DFT results

formula & space group & system & theory & remark & result & experiment \\
\hline
aluminium fluoride (AlF3) & Cmcm & neutral Al monovacancy (V_Al) (site 2 of 2), 24-atom cell, F-rich growth conditions & SevenNet-l3i5 (machine-learned potential) & - & formation energy E_f 2.93 eV & - \\
CdI2-type hafnium disulphide & - & isolated sheet, 3 layers thick & DFT (PBEsol) & - & calculated Eg^dir 1.828 eV & - \\
WMoGe2Si2 & Amm2 & (010) surface, 7.0 Å film & revPBE & - & calculated energy band gap 0.00 eV & - \\
Pb2SnS2Se & P3m1 & - & PW91 & doubtful: it includes the strain energy of another functional's geometry & formation energy per atom -0.51 eV atom⁻¹ & - \\
(001)-oriented orthorhombic platinum silicide surface & - & d_slab = 12.0 Å & PET-OMat-S (machine-learned potential) & - & surface energy 1.38 J/m2 & - \\
sodium cadmium tin sulfide Na2CdSnS4 & I-42m & (001) facet, d_slab = 16.4 Å & PBE+D3(BJ) & doubtful: it includes the strain energy of another functional's geometry & surface energy 0.91 J/m2 & - \\
magnesium zinc oxide MgZn2O3 & Imm2 & - & HSE06@PBE & - & calculated Eg^dir 3.257 eV & MgZn2O3 (alloy, P63mc): band gap 3.99 eV (film, optical transmission) \\
tin platinum selenide SnPtSe4 & P-3m1 & Cr atom occupying a Pt lattice site (Cr_Pt), 1 in every 4 substituted & r2SCAN+rVV10 & doubtful: it includes the strain energy of another functional's geometry & substitutional energy -0.39 eV & - \\
CdS & P63/mmc & - & PET-OMAD-S (machine-learned potential) & - & formation energy per atom -0.50 eV atom⁻¹ & CdS (P63mc): formation enthalpy -144 kJ/mol (298 K) \\
cobalt nickel silicide CoNiSi4 & R-3m & Pt atom occupying a Co lattice site (Pt_Co), 1 in every 4 substituted & DFT (PBEsol) & - & substitutional energy 0.73 eV & - \\
Pb2SSe & R-3m & (11-20) surface, 8.6 Å film & DFT (PBE) & - & surface energy 0.23 J/m2 & - \\
L10 NiFe & P4/mmm & - & RPBE & - & magnetization M 1.60 μB per atom & NiFe (alloy, Fm-3m): saturation moment per atom 1.64 μB (magnetic induction) \\
HZO (HfZrO4) & Pc & F atom occupying an O lattice site (F_O) (site 4 of 4), 6.25% F-doped & DFT (PBE) & - & unit-cell edge length a 5.196 angstrom; lattice parameter b 5.218 angstrom; unit-cell parameter c 5.362 angstrom; mean distance between the dopant and its 3 nearest neighbours 2.214 angstrom; volume change per atom 0.533 % & - \\
Rh3Ni2 & C2/m & (100) surface, 7.5 Å film & DFT (PBE) & - & density of states within about 0.2 eV of the Fermi energy 1.829 states/eV per atom; DOS spin polarization near EF -13.95 %; maximum local spin moment 0.765 μ_B & - \\
InGaPSb & Pmm2 & - & DFT (r2SCAN) & doubtful: it includes the strain energy of another functional's geometry & formation energy referenced to the P-4m2 phases of In2PSb and Ga2PSb 21.84 meV/atom & - \\
(100)-oriented SnGeO4 surface & P-421m & d_slab = 4.7 Å & PBE0@PBE & - & calculated Eg^dir 4.631 eV & - \\
In2Ga2P3As & Amm2 & - & DFT (PBEsol) & - & V/N 23.3 Å³/atom & - \\
(11-20)-oriented ZrSiC2 surface & R3m & d_slab = 6.6 Å & DFT (PBEsol) & - & surface energy 1.54 J/m2 & - \\
MoSeTe & P-6m2 & neutral Te-on-Mo antisite defect (Te_Mo) (next to 6 Se), supercell size: 24 atoms, reference: pure elements & DFT (LDA) & doubtful: it includes the strain energy of another functional's geometry & formation energy E_f 4.05 eV & - \\
MnCoPb & P63/mmc & (11-20) surface, 9.0 Å film & PET-OMat-S (machine-learned potential) & - & surface energy 0.29 J/m2 & - \\
intermetallic AuCu4Al5 & Cm & - & PET-OMat-S (machine-learned potential) & - & lowest optical-branch frequency at the BZ center (negative for an imaginary mode) 75.59 cm⁻¹ & - \\
GeSiO4 & C2221 & (110) surface, 10.2 Å film & SevenNet-l3i5 (machine-learned potential) & - & surface energy 1.02 J/m2 & - \\
titanium (Ti) & P6/mmm & (0001) facet, d_slab = 6.5 Å & PET-OMat-S (machine-learned potential) & - & surface energy 1.79 J/m2 & Ti (phase not stated): mean surface energy 1.7 J/m² (high temperature, printed temperature unit doubtful) \\
LaOF & F-43m & - & DFT (PBE) & - & unit-cell edge length a 5.764 angstrom; crystal density 6.031 g/cm^3; avg. NN distance rNN 2.496 angstrom; minimum distance between any two atoms 2.496 angstrom & LaOF (CaF2 type, Fm-3m): density 6 g/cm³ (X-ray density from lattice constants, X-ray diffraction) \\
intermetallic Mo3Ir & Pm-3n & Au atom occupying an Ir lattice site (Au_Ir), 1 in every 8 substituted & DFT (PBEsol) & - & substitutional energy 1.04 eV & - \\
zirconium titanium nitride Zr2Ti3N5 & C2/m & neutral Ti-on-Zr antisite defect (Ti_Zr), 30 atoms/cell & DFT (r2SCAN) & - & mean outward displacement of first-shell atoms from the defect site -0.050 angstrom; maximum change in position of a host atom 0.061 angstrom & - \\
Ti3W3Al2C4 & P-3m1 & - & DFT (PBE) & - & density of states within about 0.4 eV of the Fermi energy 0.411 states/eV per atom & - \\
Al3InN4 & Pm-3m & - & DFT (PBE) & - & unit-cell edge length a 4.285 angstrom & - \\
In3AlGa2Se3Te3 & - & sheet & r2SCAN+D3(BJ) & doubtful & EA 4.20 eV & - \\
WMoSe4 & Pmma & sheet, 3 layers & HSE06@PBE & - & VBM depth below vacuum 5.06 eV & - \\
LAO (LaAlO3) & I4/mcm & - & HSE06@PBE & - & calculated largest Eg near the Fermi energy 5.253 eV; calculated highest occupied to lowest unoccupied eigenvalue gap 5.253 eV & LaAlO3 (perovskite): band gap 5.6 eV (d-state bandgap) \\
Ba2TiSnO6 & Amm2 & neutral Sn vacancy, 40-atom cell & WC & - & net spin magnetisation per cell 4 μ_B; maximum local spin moment 0.332 μ_B & - \\